Calculated properties

Within TPSS, Hf3Zr3CoBi2 (P-62m) is found to have a calculated band gap of 0.00 eV. Within HSE06+D3, C7H8Cl2O4 (C2) (at a pressure of 8 GPa) is found to have a calculated band gap of 5.09 eV. Cs2InH5 (P4/mmm) (uniaxially strained by +2% along [110]) was studied in TASK, where its calculated band gap equals 3.47 eV. BClBrI (P21/m) was studied in PBE0, where its calculated band gap equals 5.28 eV. V2NbGa2 (P4/mbm) (-1.6% uniaxial strain along [110]) was studied in HSE06, where its calculated band gap equals 0.00 eV. Within HSE06, Mg2YSbO6 (R3) is found to have a calculated band gap of 5.36 eV. Within HSE06, Cs2NaGaBr6 (Fm-3m) is found to have a calculated band gap of 2.72 eV. Within HISS, Al3Cu3SeS5 (P31m) is found to have a calculated band gap of 2.67 eV. Ga4In3P5As2 (R3m) (+3% equibiaxial strain in (0001), other strain components zero) was studied in r2SCAN, where its calculated band gap equals 0.37 eV. Within LDA, Nb4Cr2IrRh (P4/mmm) is found to have a calculated band gap of 0.00 eV. Within GW (G₀W₀@PBEsol), C2N2S3 (Pnma) (at 6 GPa) is found to have a calculated band gap of 3.79 eV. Within HSE06, W4S7Te (P3m1) is found to have a calculated band gap of 0.62 eV. K2N2F (C2/m) was studied in PBEsol, where its calculated band gap equals 0.00 eV. When Cu2SiS3 (Cc) is measured, the band gap is 2.56 eV (powder). Within HSE06, monoclinic Cu2SiS3 is found to have a calculated band gap of 2.52 eV. TaNb2Si3Ge3 (C2) was studied in AM05, where its calculated band gap equals 0.00 eV. Sr3Ta2O8 (R-3m) was studied in HSE06@PBE, where its calculated band gap equals 5.73 eV.